Simulation summary

PET-OMat-S (machine-learned potential) predicts that rhombohedral tetraaluminium tricarbide (+0.8% (0001) biaxial strain) has a volume of 11.8 Å³/atom. As measured, unstrained Al4C3 (R-3m) has a volume of 11.42 Å³/atom (diffraction).

mBJ gives monoclinic PbS₂O₅ (P2₁/c) (at the lattice parameters of PbSe₂O₅) (remark: doubtful) a mean electron mass of 3.57 m_e.

CHGNet 0.3.0 (machine-learned potential) gives matlockite PbFCl (-0.75% (001) biaxial strain) (remark: without LO-TO splitting) a top optical phonon of 266 cm-1.

PBE gives ZrTiTa2Ir4Si4 (Pm) (-1% biaxial strain in the (001) plane) a volume of 15.0 Å³/atom.

r2SCAN+D4 predicts that tetragonal Hg₂SrSi₂ (I4/mmm) (remark: doubtful: it includes the strain energy of another functional's geometry) has an energy of formation of -0.20 eV/atom.

rev-vdW-DF2 predicts that orthorhombic Sn₂AsF (Pmn2₁) (external pressure of 0.5 GPa) has a lattice constant a of 3.984 Å, a lattice constant b of 9.790 Å, a lattice constant c of 5.121 Å, a density of 5.510 g/cm³, a mean distance to the nearest neighbour of 2.510 Å and a shortest distance from As to its first shell of neighbours of 2.673 Å.

mBJ predicts that trigonal Cd₄GeSiO₈ (P3m1) has a hole mass (harmonic mean over directions) of 1.775 m_e.

HSE06 predicts that tetragonal titanium(IV) oxide (P4₂/mnm) (at the lattice parameters of SnO₂) has a calculated band gap of 2.81 eV. In experiments on unstrained TiO2 (anatase, I41/amd), the band gap is 3.2 eV.